Within DFT-PBEsol, Be4OS3 [#215] (on the lattice of Be4Se3O) is found to have an ε(0) of 14.7.
CMo2Si [#31] was studied in DFT-r2SCAN, where its lattice parameter a equals 3.007 Å, its cell parameter along the b axis equals 6.586 Å, its c-axis length equals 5.201 Å, its D_calc equals 7.481 g/cm³ and its average nearest-neighbor distance equals 2.179 Å.
LaAuGa2 [R-3m] was studied in DFT-PBEsol, where its bulk modulus equals 83 GPa.
Ta2IrPtCu2Al2 [P-4m2] (on the lattice of Zr2IrPtCu2Al2) was studied in r2SCAN+SOC, where its density of states within about 0.2 eV of the Fermi energy equals 0.401 states/eV per atom.
IrNaSSe [#160] was studied in DFT-PBEsol (remark: doubtful), where its ε∞ (isotropic average) equals 11.56 and its directionally averaged long-wavelength refractive index equals 3.400.
Within PET-OMat-S (machine-learned potential), AsGa4P2Sb [#156] is found to have a heat of formation of -0.27 eV per atom.
MgNiO2 [#47] (-4.5% uniaxial strain along [001]) was studied in DFT-PBEsol, where its total magnetic moment per atom equals 0.00 μB/atom.
Within SCAN+rVV10, Rb3KI4 [Cmmm] (-3% biaxial strain in the (001) plane) is found to have a volume per atom of 45.7 Å³/atom.
Within DFT-HSE06, CaCdCu4O6 [Pmm2] (+3% biaxial strain in the (100) plane, other dimensions held) is found to have a density of states within about 0.4 eV of the Fermi energy of 0.210 states/eV per atom, a strain-induced change in total energy of 10.19 meV per atom and an average in-plane stress (tensile positive) of 4.307 GPa.
Within EAM (force field), AgAl [#10] (remark: doubtful: it relaxed to a cell whose proportions differ from the given one's by over 8%) is found to have a volume per atom of 16.7 Å³/atom. Experimentally, AgAl (R-3m) has a volume of 17.18 Å³/atom (diffraction).
Within DFT-HSE06, CuGe2P3 [#44] is found to have a heat of formation of -0.13 eV per atom.
Within vdW-DF3-opt1, IInSe [#12] (remark: doubtful: it relaxed to a cell whose proportions differ from the given one's by over 8%) is found to have a hole conductivity effective mass (directional harmonic mean) of 0.384 m_e.
Within PET-OMat-S+D3(BJ) (machine-learned potential), W2SnS3Se3 [Cm] (+0.8% biaxial strain in the (001) plane) is found to have a lowest q = 0 optical phonon frequency ν_opt (minus sign if imaginary) of 55.68 1/cm.
Within DFT-PBEsol, BaCa2Sn2Sr [#31] is found to have a heat of formation of -0.72 eV per atom.
CdSr4 [#221] was studied in DFT-PBEsol, where its direction-averaged Drude plasma frequency equals 2.531 eV, its ρ0λ averaged over transport directions equals 22.51 10⁻¹⁶ Ω m², its VRH Poisson's ratio equals 0.372, its longitudinal sound speed in the polycrystalline material equals 2.640 km s⁻¹, its transverse acoustic velocity vT in polycrystalline form equals 1.192 km s⁻¹ and its ΘD (elastic) equals 108.1 K.
F3MoNa3O3 [#146] (-4.5% biaxial strain in the (0001) plane, other dimensions held) was studied in DFT-r2SCAN, where its lowest q = 0 optical phonon frequency ν_opt (minus sign if imaginary) equals 142.6 1/cm, its ε∞ (isotropic average) equals 2.539, its directionally averaged long-wavelength refractive index equals 1.593 and its optical anisotropy Δn (ne − no) equals -0.097.
Rh2W [#71] was studied in DFT-HSE06, where its heat of formation equals -0.25 eV per atom.
MnP-type PW [#62] was studied in DFT-HSE06, where its density of states within about 0.2 eV of the Fermi energy equals 0.287 states/eV per atom.
Within DFT (LDA), Al2As3In2N [#38] is found to have a heat of formation of -0.32 eV per atom.
fluorite-type PtGa2 [Fm-3m] (+1% uniaxial strain along [001]) was studied in DFT-HSE06, where its density of states within about 0.2 eV of the Fermi energy equals 0.318 states/eV per atom, its average Fermi velocity equals 12.72 10⁵ m/s, its strain-induced change in total energy equals 0.407 meV per atom and its tension-positive uniaxial stress equals 0.585 GPa.
Ba2BiIrO6 [#2] was studied in DFT-HSE06 (remark: doubtful), where its calculated band gap equals 1.04 eV.
BaS4W [#141] was studied in RS-DDH, where its calculated band gap equals 2.91 eV.
Within PET-OMAD-S (machine-learned potential), AsCuIn2Te2 [#119] is found to have a bulk modulus of 50 GPa.
Within PBEsol+DMFT, SeTi [#194] (-0.5% uniaxial strain along [0001]) is found to have a largest long-lived d-shell local moment in the paramagnetic state of 0.198 μB, a largest instantaneous d-electron local moment of 1.653 μB and a m*/m_band of 1.296.